Simulation summary

compound & space group & system & functional & V/N [Å^3/atom] & measured \\
\hline
NiAs-type SnCu & - & biaxially strained by +1.2% in the (10-10) plane & HSE03 & 19 & unstrained SnCu (P63/mmc): volume 19.33 Å³/atom (diffraction) \\
MgAg$_{2}$GeSSe$_{3}$ & Cm, monoclinic & - & DFT (PBEsol) & 24 & - \\